Q: What does DFT-PBE give for the (11-20) surface of CsKBr2 (R-3m) (9.9 Å film)?
A: The ionization potential is 5.45 eV.

Q: What does AM05 give for the (010) surface of ZrPtSi (zirconium platinum silicide) (Pnma) (3.9-Å-thick slab) (remark: doubtful: it includes the strain energy of another functional's geometry)?
A: The surface energy is 2.47 J/m2.

Task: estimate the DFT-PBEsol result for neutral interstitial hydrogen (H_{i}) in MgZn3O4 (magnesium zinc oxide) (P3m1) (calculated in a cell of 32 atoms).
Answer: largest shift of a host atom 0.785 Å

Q: What does DFT-HSE06 give for TiSiC2 (P6_3mc)?
A: The calculated smallest direct gap is 2.046 eV.

Q: What does revPBE give for the (110) surface of PtNiGeSi (P4mm) (4.8-Å-thick slab)?
A: The density of states within about 0.2 eV of the Fermi level is 0.276 states/eV per atom.

Task: estimate the DFT-HSE06 result for a 2D form of CaMg2I6 (calcium magnesium iodide).
Answer: electron affinity 2.33 eV

Task: estimate the EAM (force field) result for FeCo2Ni3 (P4mm).
Answer: volume 11.1 Å³/atom

Task: estimate the DFT-r2SCAN result for the (111) surface of fcc barium (14.3-Å-thick slab) (remark: doubtful).
Answer: density of states within about 0.2 eV of the Fermi level 1.909 states/eV per atom

Task: estimate the DFT (LDA) result for a 2D form of ZrSnSe2S2 (P2/m) (thickness of 2 layers).
Answer: density of states within about 0.2 eV of the Fermi level 0.189 states/eV per atom

Task: estimate the PBE+D3(BJ) result for a sheet of MoSeTe (P3m1) (1 layer).
Answer: mean distance to the nearest neighbour 2.596 Å, height between the outermost atoms 3.494 Å and lattice constant a 3.387 Å

Task: estimate the DFT-PBE result for a neutral tellurium-site vacancy (V_{Te}) in hexagonal iron telluride (calculated in a cell of 32 atoms).
Answer: mean outward shift of the defect site's first shell of neighbours 0.034 Å and largest shift of a host atom 0.106 Å

Task: estimate the MACE-MPA-0 (machine-learned potential) result for the (100) surface of SnSiO4 (P-42_1m) (9.1-Å-thick slab).
Answer: surface energy 0.84 J/m2

Task: estimate the DFT-PBE result for a neutral native sulfur interstitial (S_{i}) in HfZr2S6 (hafnium zirconium sulfide) (P-3m1) (36-atom host supercell, chemical potentials taken from the elemental phases) (remark: doubtful: it includes the strain energy of another functional's geometry).
Answer: formation energy 1.63 eV

Q: What does DFT-r2SCAN give for a neutral Si vacancy in chalcopyrite MgSiP2 (I-42d) (32-atom cell, from the pure elements) (remark: doubtful: it includes the strain energy of another functional's geometry)?
A: The formation energy is 4.56 eV.

Q: What does DFT-r2SCAN give for PdNiGeSi (Pmm2)?
A: The density of states within about 0.2 eV of the Fermi level is 0.275 states/eV per atom and the mean Fermi velocity is 6.584 10⁵ m/s.

Task: estimate the PBE+D3(BJ) result for a 2D form of BiSbSeTe2 (P2/m) (number of layers: 1).
Answer: mean distance to the nearest neighbour 2.997 Å, height between the outermost atoms 7.220 Å, lattice constant a 4.215 Å and lattice constant b 7.319 Å

Task: estimate the DFT (LDA) result for VMoN2 (vanadium molybdenum nitride) (P-3m1).
Answer: volume 9.0 Å³/atom

Task: estimate the DFT-PBEsol result for the (110) surface of rock-salt SrO (Fm-3m) (7.2 Å film).
Answer: ionization potential 3.24 eV

Measurements on RhGe (Pnma) find a formation enthalpy of -110 kJ/mol (by direct synthesis calorimetry).
Q: What does PET-OMat-S (machine-learned potential) give for FeSi-type rhodium germanide?
A: The formation energy is -0.50 eV/atom.

Q: What does DFT-PBEsol give for thorium silicate (ThSiO4) (I4_1/amd)?
A: The elastic constant C44 is 60.66 GPa, the Poisson's ratio (Hill average) is 0.347, the longitudinal speed of sound in a polycrystal is 6.166 km/s, the transverse speed of sound in a polycrystal is 2.983 km/s and the elastic Debye temperature is 420.8 K.

Experiment gives Co (Fm-3m) a mean surface energy of 2.282 J/m² (high temperature, near melting point).
Q: What does PW91 give for the (001) surface of cobalt (Co) (Fm-3m) (10.4-Å-thick slab) (remark: doubtful: it includes the strain energy of another functional's geometry)?
A: The surface energy is 2.80 J/m2.

Task: estimate the SCAN result for a 2D form of orthorhombic germanium selenide (thickness of 3 layers) (remark: doubtful).
Answer: hole mass (harmonic mean over directions) 0.235 m_e

Q: What does DFT-r2SCAN give for the (010) surface of Mg2ZnO3 (magnesium zinc oxide) (Immm) (8.6-Å-thick slab)?
A: The surface energy is 1.01 J/m2.

Task: estimate the DFT-r2SCAN result for YTh3P7Cl (P1) (close pair).
Answer: interaction energy of the pair (negative for attraction) 0.637 eV

Q: What does DFT-r2SCAN give for the (11-20) surface of HfNb2VC4 (hafnium niobium vanadium carbide) (R3m) (4.7-Å-thick slab) (remark: doubtful: it includes the strain energy of another functional's geometry)?
A: The surface energy is 3.41 J/m2.

Task: estimate the DFT (LDA) result for TaNbC2 (tantalum niobium carbide) (R-3m).
Answer: density of states within about 0.2 eV of the Fermi level 0.335 states/eV per atom and mean Fermi velocity 7.559 10⁵ m/s

Task: estimate the MACE-MPA-0 (machine-learned potential) result for intermetallic IrCo6 (C2/m).
Answer: lowest optical phonon at the zone centre (negative if imaginary) 101.9 cm⁻¹

Q: What does DFT-PBEsol give for WMoGe2Si2 (C2/m)?
A: The lattice constant a is 8.639 Å, the lattice constant b is 3.250 Å and the lattice constant c is 6.507 Å.

Q: What does DFT (LDA) give for a 2D form of CdI2-type titanium ditelluride (thickness of 3 layers)?
A: The density of states within about 0.2 eV of the Fermi level is 0.497 states/eV per atom.

Q: What does DFT (LDA) give for the (010) surface of TaNbO5 (P21/m) (7.7 Å film) (remark: doubtful: it includes the strain energy of another functional's geometry)?
A: The surface energy is 0.95 J/m2.

Task: estimate the HSE06@PBE result for the (10-10) surface of SiGe (R-3m) (5.7 Å film, hydrogen-capped).
Answer: ionization potential 5.35 eV

Q: What does DFT-r2SCAN give for a neutral native oxygen interstitial (O_{i}) in aluminum niobate (AlNbO4) (I-4m2) (calculated in a cell of 30 atoms)?
A: The largest shift of a host atom is 0.224 Å.